Computed values

MACE-MPA-0 (machine-learned potential) predicts that orthorhombic AuCsSe in Cmcm, orthorhombic (+2.25% biaxial strain in the (001) plane) has an average volume per atom of 40.5 Å³/atom. As measured, unstrained AuCsSe (Cmcm) has a volume of 35.34 Å³/atom (diffraction).

PBEsol predicts that Sr2FeNbO6 in P4/mmm (remark: doubtful) has a ΔHf of -2.60 eV/atom.

LDA predicts that CdCl2 in R-3m (+3% shear strain between [0001] and [1-100]) has an E(ε) − E(0) of 0.435 meV atom⁻¹ and a shearing stress (τ) of 0.194 GPa.

PBEsol predicts that CdCoF4 in Cmmm has a longest Co–X distance (X = first-shell neighbor) of 2.077 angstrom.

r2SCAN gives orthorhombic BiO₄V in Cmmm, orthorhombic a ΔHf of -1.76 eV/atom.

PBE+D3(BJ) predicts that SbAsF6 in Pm (+5.4% shear strain between [100] and [010]) has an electron effective mass m* of 1.61 m₀.

TPSS predicts that tetragonal Hf₂N₃V in I4/mmm, tetragonal has a net magnetic moment μ of 0.25 μ_B/atom.

PBEsol+U gives orthorhombic Hf₂LaNaO₆ in Cmmm, orthorhombic (remark: doubtful) a harmonic mean of the directional hole effective masses of 1.545 m₀.

PBEsol gives monoclinic CdMg₂O₄Zn in Pm, monoclinic (+1% biaxial strain in the (001) plane) a lattice parameter a of 5.380 angstrom, a lattice constant b of 3.358 angstrom, a c-axis length of 5.754 angstrom, a mass per unit volume of 4.640 g/cm^3, an avg. NN distance rNN of 1.998 angstrom and a distance from magnesium to the closest atom in its first coordination shell of 1.936 angstrom.

LDA predicts that orthorhombic ordered Zr₀.₅Ti₀.₅O₂ in P2₁2₁2, orthorhombic (-0.5% biaxial strain in the (010) plane) has a calculated bandgap energy of 2.62 eV. In the lab, unstrained Zr0.5Ti0.5O2 (alloy, Pbcn) shows a band gap of 3.65 eV (diffuse reflectance at room temperature).

PBE predicts that rhombohedral Au₂InSb₂Sn in R3m, rhombohedral (-1.5% uniaxial strain along [0001]) has a D(E) averaged from about 0.2 eV below to about 0.2 eV above EF of 0.418 states/eV per atom, an E(ε) − E(0) of 0.120 meV atom⁻¹ and a uniaxial stress (+ tensile, − compressive) of -0.177 GPa.

PBEsol gives tetragonal O₃SrTi in P4mm, tetragonal a structural energy difference relative to the Pm3̄m form of -0.16 meV atom⁻¹.

PET-MAD-S 1.6+D3(BJ) (machine-learned potential) gives trigonal Cd₄Mg₂S₅Te in P3m1, trigonal an average volume per atom of 25.6 Å³/atom.

PBE gives orthorhombic CuPS₂ in Amm2, orthorhombic (remark: doubtful: it includes the strain energy of another functional's geometry) a ΔHf of 0.21 eV/atom.

PBEsol predicts that monoclinic H₂NaO₂Tl in Pm, monoclinic has a mass per unit volume of 5.062 g/cm^3, an avg. NN distance rNN of 1.427 angstrom, a lattice parameter a of 4.637 angstrom, a lattice constant b of 3.720 angstrom, a c-axis length of 5.354 angstrom and a β angle of the conventional unit cell of 111.8 degrees.

rev-vdW-DF2 predicts that a 2D sheet of GeSb₂Se₄ (remark: doubtful) has a CBM depth below vacuum of 5.75 eV.